Task: estimate the DFT (r2SCAN) result for the Hf-Cu-Zn compound HfCuZn (P-6m2, no. 187).
Answer: volume 16 Å3/atom

Task: estimate the DFT-PBEsol result for magnesium zinc selenide (Mg3ZnSe4) (P4/mmm, no. 123).
Answer: single-crystal elastic constant C33 129.4 GPa, single-crystal elastic constant C44 43.05 GPa, ν (Hill average) 0.234, vL (polycrystal) 5.172 km s⁻¹, polycrystalline transverse sound velocity 3.049 km s⁻¹ and θD^el 372.1 K

Q: What does DFT (LDA) give for AlBrI2 (P-1) (remark: without LO-TO splitting)?
A: The maximum zone-center phonon frequency (no LO-TO splitting) is 430 cm-1.

Q: What does MS-PBEl give for the Nb-Mo-Ag-Al compound NbMoAg2Al4 (P-4m2, no. 115)?
A: The calculated energy gap is 0.0 eV.

Q: What does PET-OMat-S+D3(BJ) (machine-learned potential) give for the Li-Ti-Ru-Bi compound LiTiRuBi (F-43m, no. 216)?
A: The softest optical mode frequency at q = 0 (negative if unstable) is 177.1 cm-1.

Q: What does DFT (LDA) give for D022 TaNi3 (I4/mmm)?
A: The volume is 12 Å3/atom.
Experimentally, it has a volume of 12.26 Å³/atom (diffraction).

Task: estimate the DFT-PBEsol result for AlSc2SiGe (Imm2, no. 44).
Answer: electronic DOS in a window of about ±0.2 eV centered on the Fermi energy 0.497 states/eV per atom, Hill-averaged shear modulus GH 64.82 GPa, polycrystalline Young's modulus (Hill) 159.9 GPa, ν (Hill average) 0.233, vL (polycrystal) 6.742 km s⁻¹ and polycrystalline transverse sound velocity 3.976 km s⁻¹

Task: estimate the r2SCAN0 result for rubidium niobate (RbNbO3) (R3m, no. 160).
Answer: volume 13 Å3/atom
In experiments on RbNbO3 (P-1), the volume is 17.24 Å³/atom (diffraction).

Task: estimate the DFT (r2SCAN) result for Pb3SnS3Se (Cm, no. 8).
Answer: volume 27 Å3/atom

Q: What does TPSS give for kotulskite (palladium monotelluride) (P63/mmc, no. 194) (+1% (0001) biaxial strain)?
A: The volume is 22 Å3/atom.
Experimentally, unstrained PdTe (P63/mmc) has a volume of 21.17 Å³/atom (diffraction).

Task: estimate the DFT-PBEsol result for FeAl (Imma) (remark: without LO-TO splitting).
Answer: maximum zone-center phonon frequency (no LO-TO splitting) 385 cm-1

Task: estimate the BLYP result for magnesium monoxide (MgO) (F-43m, no. 216).
Answer: ΔE relative to the B1 phase 44.20 meV atom⁻¹

Task: estimate the PET-OMat-S (machine-learned potential) result for Au2Co4MnMgN2 (I4/mmm, no. 139) (remark: without LO-TO splitting).
Answer: maximum zone-center phonon frequency (no LO-TO splitting) 589 cm-1

Task: estimate the DFT-PBEsol result for SeO3 (Pnna) (remark: doubtful: two programs disagree under PBEsol).
Answer: calculated energy gap 1.0 eV

Q: What does DFT (LDA) give for yttrium scandium nitride (Y2ScN2) (Cm, no. 8) (remark: doubtful: it includes the strain energy of another functional's geometry)?
A: The mixing enthalpy with respect to P-3m1 Sc3N2 and P-3m1 Y3N2 is 55.56 meV atom⁻¹.

Q: What does v2-sregTM give for calcium gallium phosphide (Ca4GaP) (P4/mmm, no. 123)?
A: The calculated energy gap is 0.0 eV.

Q: What does DFT-PBEsol give for titanium iron cobalt silicide (TiFeCoSi) (F-43m, no. 216) (in the unit cell of CrFeCoSi)?
A: The net spin moment is 0.2 μ_B/atom.
Experimentally, unstrained TiFeCoSi (F-43m) has a saturation moment per atom of 0.3108 μB (magnetometry).

Task: estimate the PET-MAD-S 1.6 (machine-learned potential) result for AlGa4As3Sb2 (R3m, no. 160).
Answer: heat of formation -0.4 eV atom⁻¹

Task: estimate the MACE-MPA-0 (machine-learned potential) result for Co2NiGe2 (R3m).
Answer: volume 12 Å3/atom

Task: estimate the DFT-PBEsol result for AlSiCN (P3m1, no. 156) (under uniaxial strain of -0.8% in the [11-20] direction).
Answer: volume 10 Å3/atom

Task: estimate the BEEF-vdW result for Si2CSn (Fmm2, no. 42) (biaxially strained by +3% in the (010) plane, cell otherwise fixed) (remark: without LO-TO splitting).
Answer: maximum zone-center phonon frequency (no LO-TO splitting) 637 cm-1

Q: What does DFT (LDA) give for vanadium titanium carbide (V4TiC4) (I4/m, no. 87)?
A: The electronic DOS in a window of about ±0.2 eV centered on the Fermi energy is 0.588 states/eV per atom.

Task: estimate the hybrid DFT (HSE06) result for LaSc2AlN4 (Pmmm).
Answer: softest optical mode frequency at q = 0 (negative if unstable) -279.0 cm-1

Q: What does DFT (r2SCAN) give for Ti2Re (P-3m1)?
A: The calculated energy gap is 0.0 eV.

Q: What does DFT (r2SCAN) give for Sn4S6TeSe (P3m1, no. 156) (remark: doubtful: it includes the strain energy of another functional's geometry)?
A: The mixing enthalpy with respect to P-3m1 Sn2S3Se and P-3m1 Sn2S3Te is 2.566 meV atom⁻¹.

Q: What does hybrid DFT (HSE06) give for HgCd3Sb4As4 (R3m, no. 160)?
A: The volume is 26 Å3/atom.

Q: What does PET-MAD-S 1.6 (machine-learned potential) give for the La-Pd-Pt-Ag compound LaPd2Pt2Ag (Imm2, no. 44)?
A: The volume is 19 Å3/atom.

Task: estimate the hybrid DFT (HSE06) result for the Ru-Cu compound RuCu (Pmma, no. 51).
Answer: Hill-averaged shear modulus GH 74.98 GPa, polycrystalline Young's modulus (Hill) 200.4 GPa, ν (Hill average) 0.337, vL (polycrystal) 5.345 km s⁻¹, polycrystalline transverse sound velocity 2.653 km s⁻¹ and θD^el 378.7 K

Q: What does optB88-vdW give for CdSiPAs (I212121, no. 24) (remark: doubtful: it includes the strain energy of another functional's geometry)?
A: The heat of formation is -0.1 eV atom⁻¹.

Task: estimate the DFT (r2SCAN) result for niobium titanium carbide (NbTiC) (P4/nmm, no. 129).
Answer: calculated energy gap 0.0 eV

Task: estimate the PET-OMat-S (machine-learned potential) result for MgCa3O4 (Cmmm).
Answer: mean κ_lat (T = 300 K) 6.657 W/m·K and Tr(κL)/3 at room temperature with zero isotopic mass variance 6.708 W/m·K

Q: What does WC give for HfMoGe (Pnma)?
A: The electronic DOS in a window of about ±0.4 eV centered on the Fermi energy is 0.469 states/eV per atom.